DFT results

| Crystal | Symmetry | Case | Functional | Remark | Result | experiment |
|---|---|---|---|---|---|---|
| GeO2 | C2 | Ag substituting for Ge (site 2 of 3), 1 in 8 | GGA-PBE | - | total spin magnetic moment of the cell 1 μB; highest spin moment of any atom 0.184 μB | - |
| TiSTe | P3m1 | sheet, 2 layers | rVV10 | doubtful | D(E) averaged from about 0.2 eV below to about 0.2 eV above E_F 0.396 states/eV per atom | - |
| CaCuP | P63/mmc | Pb_Cu defect, on 1 of 8 sublattice sites | PET-OMat-S (machine-learned potential) | - | ΔE_sub 2.53 eV | - |
| TiPdGe | P31m | V_Ge^× defect (next to 3 Pd and 6 Ti), pure-element reservoirs, 27-atom supercell | PET-OMat-S (machine-learned potential) | - | formation enthalpy 2.57 eV | - |
| Si4Sn3Ge | P-43m | Sb_Sn defect, Sb doping level: 16.7% | DFT-LDA | - | D(E) averaged from about 0.4 eV below to about 0.4 eV above E_F 0.251 states/eV per atom | - |
| Ge4TeS3 | R3m | - | GGA-PBE | doubtful | calculated energy gap 0.95 eV | - |
| corundum-type Ti2O3 | R-3c | - | GGA-PBEsol | doubtful | D(E) averaged from about 0.4 eV below to about 0.4 eV above E_F 0.465 states/eV per atom | - |
| 2H-SnS2 | P-3m1 | sheet, 1 layer | LDA (VWN) | - | electron effective mass 0.37 m₀ | - |
| Fe7Co4Ni3 | P4/mmm | Mn substituting for Fe (site 1 of 4), 7.14% Mn | GGA-PBE | - | D(E) averaged from about 0.4 eV below to about 0.4 eV above E_F 0.930 states/eV per atom; near-E_F spin polarization -62.76 %; total spin magnetic moment of the cell 57.55 μB; highest spin moment of any atom 3.167 μB | - |
| 1T-HfSe2 | P-3m1 | two-dimensional crystal, 4L | revPBE | - | calculated energy gap 0.47 eV | bulk HfSe2 (1T octahedral layered, P-3m1): band gap 1.13 eV |
| shandite-type Rh3Pb2Se2 | - | V_Pb^× defect (8-fold site), 28-site supercell | GGA-PBEsol | doubtful: the average over energy may be far from the value at the Fermi level itself, and can even change the other way | D(E) averaged from about 0.4 eV below to about 0.4 eV above E_F 0.521 states/eV per atom | - |
| Mg6S4SeTe | P3m1 | Cl_S defect (site 2 of 4), on 1 of 16 sublattice sites | LAK | doubtful: the moment doesn't fit the electron count, so bands are partly filled on this k-mesh | calculated largest eigenvalue gap in the neighborhood of the Fermi level 1.929 eV; calculated energy gap between occupied and unoccupied states 0.000 eV | - |
| AuInTe2 | P3m1 | Cd substituting for In, 1 in 9 | GGA-PBEsol | - | D(E) averaged from about 0.4 eV below to about 0.4 eV above E_F 0.191 states/eV per atom | - |
| ZrMoIr2Si2 | Pmn21 | (100) facet, d_slab = 7.6 Å | GGA-PBEsol | - | D(E) averaged from about 0.2 eV below to about 0.2 eV above E_F 0.733 states/eV per atom | - |
| CSi3 | P-4m2 | - | GFN1-xTB (tight binding) | - | volume 16.0 Å³ per atom | - |
| wurtzite ZnO | P63mc | (10-10) facet, d_slab = 5.7 Å | HSE06@PBE | - | calculated direct gap E_g,dir 2.955 eV | bulk ZnO (P63mc): band gap 3.2 eV (300 K) |
| GeBi2Te4 | R3m | - | DFT-LDA | doubtful: it includes the strain energy of another functional's geometry | ΔE_f -0.12 eV atom⁻¹ | GeBi2Te4 (R-3m): formation enthalpy -114 kJ/mol |
| L10 AuCu | P4/mmm | - | EAM (force field) | - | volume 14.1 Å³ per atom | volume 14.39 Å³/atom (diffraction) |
| BP | Fmm2 | - | DFT-LDA | - | volume 15.9 Å³ per atom | BP (F-43m): volume 11.77 Å³/atom (diffraction) |
| RuIr | P-6m2 | (11-20) facet, d_slab = 8.2 Å | GGA-PBE | - | surface energy σ 3.22 J/m2 | - |
| Hf4ZrC4N | Imm2 | - | GGA-PBEsol | - | volume 12.2 Å³ per atom | - |
| TaNbSe2S2I4 | - | sheet | GGA-PBEsol | - | ΔE_mix vs. isostructural 2D NbSeSI2 and 2D TaSeSI2 -1.257 meV per atom | - |
| HfRh3 | Pm-3m | Ta_Hf defect, on 1 of 8 sublattice sites | rev-vdW-DF2 | - | D(E) averaged from about 0.4 eV below to about 0.4 eV above E_F 0.892 states/eV per atom | - |
| FeNi2 | Pmmm | (110) facet, d_slab = 8.1 Å | DFT-LDA | - | work function φ 5.04 eV | - |
| PbGeO3 | Cm | - | DFT-LDA | - | a-axis lattice constant 13.64 Å; cell length b 2.957 Å; unit cell dimension c 7.231 Å; mass per unit volume 7.613 g/cm3; average nearest-neighbour interatomic distance 1.907 Å; β (conventional cell) 101.3 ° | PbGeO3 (phase not stated): density 6.54 g/cm³ (single crystal) |
| TiSiO4 | C2 | Bi substituting for Ti, 1 in 6 | GGA-PBEsol | - | total spin magnetic moment of the cell 1 μB; highest spin moment of any atom 0.232 μB | - |
| gamma-GaSe | R3m | two-dimensional crystal, 1 layer thick | PBE+D3(BJ) | - | electron affinity χ 3.80 eV | GaSe (phase not stated): electron affinity 3.35 eV |
| MoSi3C4 | P3m1 | Si_Mo^× defect, 32-site supercell | GFN1-xTB (tight binding) | - | D(E) averaged from about 0.4 eV below to about 0.4 eV above E_F 0.226 states/eV per atom | - |
| LaAgO2 | R-3m | (11-20) facet, d_slab = 3.8 Å | GGA-PBE | - | electron affinity χ 2.00 eV | - |
| HfZrN2 | Pmmn | (100) facet, d_slab = 4.7 Å | GGA-PBEsol | - | surface energy σ 2.81 J/m2 | - |
| SnO | Pmn21 | - | r2SCAN+rVV10 | doubtful | unit cell dimension c 3.998 Å | - |
| MgZnO2 | C2/m | (010) facet, d_slab = 6.0 Å | r2SCAN+D3(BJ) | - | surface energy σ 2.28 J/m2 | - |